Calculated properties

RPBE run on cubic perovskite calcium ruthenium trioxide finished: density of states within about 0.2 eV of the Fermi level = 0.400 states/eV per atom, spin polarisation near the Fermi level = -11.57 %, largest spin moment on one atom = 1.351 μB
GGA-PBEsol run on Ti2PbC (P63/mmc) finished: lattice constant a = 3.186 Å, lattice constant c = 13.82 Å, density = 8.611 g/cm³, mean distance to the nearest neighbour = 2.350 Å, shortest distance from Pb to its first shell of neighbours = 3.005 Å, longest distance from Pb to its first shell of neighbours = 3.186 Å; vs lab value: a = 3.2, c = 13.81 Å (MAX phase), density 8.55 g/cm³ (theoretical density from lattice parameters)
DFT-LDA run on lanthanum scandium oxide (LaScO₃) (R3̄c), at 4 GPa finished: volume = 12 Å³ per atom; vs lab value: LaScO3 (Pnma) at ambient pressure: volume 13.31 Å³/atom (diffraction)
GGA-PBEsol run on C1 N5 Ti6 (P2/m), -3% uniaxial strain along [010] finished: calculated band gap = 0.0 eV
GGA-PBE run on NaPSeTe (P3m1), at 3 GPa finished: volume = 29 Å³ per atom
optB88-vdW run on 1T-hafnium(IV) selenide, +3% shear strain between [11-20] and [0001] finished: energy relative to the unstrained cell = 0.739 meV/atom, shear stress = 0.315 GPa
GGA-PBE run on ordered Si₀.₅Sn₀.₅ (Fm3̄m), -1.5% biaxial strain in the (001) plane finished: volume = 22 Å³ per atom
SevenNet-l3i5 (machine-learned potential) run on K2WCl6 (Fm-3m) finished: bulk modulus = 11 GPa
GGA-PBE run on In2O3 (C2/m) finished: mean distance from the In site to its first shell of neighbours = 2.160 Å
SevenNet-0 (machine-learned potential) run on In1 Li2 O4 V1 (P2/m) finished: bulk modulus = 99 GPa
PET-OMAD-S (machine-learned potential) run on aluminum orthotantalate (AlTaO₄) (Cmmm), at 6 GPa finished: volume = 10 Å³ per atom; vs lab value: AlTaO4 (C2/m) at ambient pressure: volume 11.73 Å³/atom (diffraction)
DFT-LDA run on molybdenum(IV) telluride (MoTe₂), two-dimensional crystal, +1.5% uniaxial strain in its plane, at right angles to a shortest lattice vector finished: electron affinity = 4.0 eV
GGA-PBEsol run on Ag1 Hg2 N1 (P4/mmm) (remark: without LO-TO splitting) finished: highest zone-center phonon = 540 cm⁻¹
DFT-LDA run on Cd1 Cs2 O6 Se2 (R3̄m), -0.75% biaxial strain in the (10-10) plane finished: hole mass (harmonic mean over directions) = 1.711 m_e, energy relative to the unstrained cell = 0.701 meV/atom, mean in-plane stress, positive in tension = -0.683 GPa
GGA-PBEsol run on Ba5 Bi3 (P6₃/mcm) (remark: doubtful) finished: density of states within about 0.4 eV of the Fermi level = 0.443 states/eV per atom
GGA-PBEsol run on Cl3 Li2 (R3̄c) (remark: doubtful: it includes the strain energy of another functional's geometry) finished: formation energy = -1.3 eV per atom